Calculated properties

Crystal, Symmetry, Case, experiment, Functional, Remark, Result
CoNiBr4, -, "sheet, +2.25% biaxial strain in its plane", -, DFT-PBE, -, largest on-site spin moment 2.420 μB; mean normal membrane stress (tension positive) 1.106 N/m
H4MnO2Br2, "C2/m, no. 12", -, -, LDA+U, not the ground state, largest on-site spin moment 4.489 μB
ZrMnSi, Pmc21, -, -, DFT-PBE, -, largest on-site spin moment 2.090 μB
Cs2FeGaS4, "C2, no. 5", +1.5% biaxial strain in the (001) plane, -, DFT (LDA), -, largest on-site spin moment 3.307 μB; strain energy per atom 1.237 meV/atom; average in-plane stress (tensile positive) 0.555 GPa
Na3V6O13, "C2/m, no. 12", -, -, DFT (r2SCAN), -, largest on-site spin moment 1.520 μB
Sr3ZnIrO6, R-3c, -, "ordered moment = 0.87 μB (rhombohedral A3BB'O6 chain structure, for Ir, 1.5 K, neutron powder diffraction refinement)", DFT-PBE, -, largest on-site spin moment 0.548 μB
Ba3FeNiO6, "R-3c, no. 167", -, -, DFT (r2SCAN), -, largest on-site spin moment 4.050 μB
Hf2Ti2VN5, "Imm2, no. 44", -, -, DFT-PBEsol, doubtful, largest on-site spin moment 0.292 μB
NaNdS2, "R-3m, no. 166", "+1% biaxial strain in the (0001) plane, other dimensions held", -, r2SCAN0+D4, -, largest on-site spin moment 2.992 μB
MnMoN2, "P-6m2, no. 187", at 3 GPa, -, hybrid DFT (HSE06), -, largest on-site spin moment 3.636 μB
Eu2AgCuP2, "P-6m2, no. 187", -, -, DFT-PBE, -, largest on-site spin moment 6.995 μB
HfTiFe2H2, "Amm2, no. 38", +1.6% biaxial strain in the (001) plane, -, DFT-PBEsol, doubtful, largest on-site spin moment 0.260 μB
Ba4Ti2MnO10, "I4/mmm, no. 139", -, -, PBE+U, -, largest on-site spin moment 3.500 μB
NaMn4V3O12, "Im-3, no. 204", -, -, PBE+U, -, largest on-site spin moment 3.750 μB
Na3LiNi4F12, Pm, -, -, PBE+U, -, largest on-site spin moment 1.830 μB
Co6Zn5Al2, "P63/mmc, no. 194", -, -, DFT-PBE, -, largest on-site spin moment 1.280 μB
manganous bromide (MnBr2), "C2/m, no. 12", at 4.5 GPa, "MnBr2 (CdI2 type, P-3m1) at ambient pressure: ordered moment = 5 μB (for Mn)", DFT (r2SCAN), -, largest on-site spin moment 4.459 μB
double perovskite Ba2LiOsO6, -, +0.75% biaxial strain in the (111) plane, -, DFT-PBEsol, doubtful: the smearing may have much effect on the result, largest on-site spin moment 0.000 μB
BeGd2Ge3, "Fmmm, no. 69", -, -, PBE+U, -, largest on-site spin moment 6.920 μB
Na2MnZnF6, "P4/mmm, no. 123", -, -, DFT (r2SCAN), -, largest on-site spin moment 4.580 μB
NiAlF5, "Immm, no. 71", -, -, DFT-PBEsol, -, largest on-site spin moment 1.651 μB
chromous oxide (CrO), "P42/mmc, no. 131", +1.6% biaxial strain in the (001) plane, -, PBEsol0, -, largest on-site spin moment 3.528 μB
BiRuFe2O6, "R3, no. 146", -, -, HSE03, -, largest on-site spin moment 4.107 μB
magnetite (triiron tetraoxide), -, -1.6% biaxial strain in the (001) plane, "unstrained Fe3O4 (Fd-3m): ordered moment = 3.82 μB (for Fe, A site, polarized neutron diffraction)", DFT-PBEsol, -, largest on-site spin moment 3.327 μB; strain energy per atom 3.743 meV/atom; average in-plane stress (tensile positive) -3.805 GPa
LuVFe5Al6, "Imm2, no. 44", -, -, DFT-PBE, -, largest on-site spin moment 1.940 μB
Cs2RbCrF6, "Fm-3m, no. 225", -, -, DFT (r2SCAN), -, largest on-site spin moment 2.870 μB
Ca2Fe2OS2F2, "I4/mmm, no. 139", on the lattice of Sr2Fe2OS2F2, -, DFT-PBEsol, -, largest on-site spin moment 3.161 μB
K2VO3F, "Pnma, no. 62", -, -, DFT (r2SCAN), -, largest on-site spin moment 0.000 μB
EuH2, Pnma, "+1.5% biaxial strain in the (001) plane, other dimensions held", -, SCAN, -, largest on-site spin moment 6.617 μB
NaMgCoF6, "C2, no. 5", -, -, PBE+U, -, largest on-site spin moment 3.270 μB
K2MgNiF6, "Fm-3m, no. 225", at 5 GPa, -, DFT-PBEsol, -, largest on-site spin moment 1.708 μB
CdCoF4, Cmmm, spins ferromagnetic, -, DFT-PBEsol, -, largest on-site spin moment 2.538 μB